Crystal	Symmetry	Case	observed	Method	Volume [Å³ per atom]
Pt5Al3	Pbam, orthorhombic	-	-	GGA-PBE	14.9
LaAlSi	P-6m2, hexagonal	-	-	r²SCAN	23.1
CdCl2-type NiBr2	-	-	volume 24.21 Å³/atom (diffraction)	r²SCAN+rVV10	25.4
Ca2CoO2Br2	Cmce, orthorhombic	-	-	r²SCAN+U+rVV10	18.2
NiAuF6	P-1, triclinic	-	-	r²SCAN+U	12.5
HfO(OH)Cl	C2/m, monoclinic	-	-	HSE	14.5
HfCoCuAl4	P4/mmm, tetragonal	treated as non-magnetic	-	r²SCAN	15.2
Sr5Cr5O14	R-3m, rhombohedral	-	-	r²SCAN+U	12.6
KSbKr2F6	Fm-3m	-	-	r²SCAN	20.7
Li2LaTa2O7	I4/mmm	-	volume 12.25 Å³/atom (diffraction)	r²SCAN	12.0
MnRhO3	C2	-	-	r²SCAN+U	10.5
PtAu7In2	Cmmm, orthorhombic	-	-	r²SCAN	17.8
Zr8N5	Pm	-	-	r²SCAN	14.9
Mn2B6O11	P4bm, tetragonal	-	-	r²SCAN+U	8.2
PtSiS	Pc, monoclinic	-	-	r²SCAN	16.6
BaLa4PtSi4	Cmcm, orthorhombic	-	-	r²SCAN	26.9
Cs2O	Pbcn, orthorhombic	-	Cs2O (R-3m): volume 33.10 Å³/atom (diffraction)	GGA-PBE	34.5
NaLiV2O6	C2, monoclinic	-	NaLiV2O6 (C2/c): volume 13.27 Å³/atom (diffraction)	r²SCAN	12.9
Sb4H3Cl9	Pm	-	-	r²SCAN+D4	27.7
LuIrSn	P-62m	-	-	r²SCAN	20.2
RbMnMoF6	F-43m, cubic	-	-	GGA-PBE	16.6
Cu2B2SeS3	Pmn21, orthorhombic	-	-	GGA-PBE	15.0
Co2O(PO4)	I41/amd, tetragonal	-	-	r²SCAN+U	10.8
Ba2NiUO6	Fm-3m	-	-	r²SCAN	14.5
MgHfF6	P312, trigonal	-	-	r²SCAN0	12.9
InBF4	I41/amd, tetragonal	-	InBF4 (Pnma): volume 16.09 Å³/atom (diffraction)	r²SCAN+rVV10	16.1
LiBaBr3	Pm-3m, cubic	-	-	r²SCAN+rVV10	27.0
Mn4Co4C	I4/mmm, tetragonal	-	-	r²SCAN	11.3
KICl	I4/mmm, tetragonal	-	-	r²SCAN	37.8
La4Ga9Ge	Amm2, orthorhombic	-	-	r²SCAN	22.3
Mn7O8	Fm-3m, cubic	-	-	r²SCAN+rVV10	11.0
bct Si	I4/mmm	-	Si (Fd-3m): volume 20.02 Å³/atom (diffraction)	r²SCAN	21.3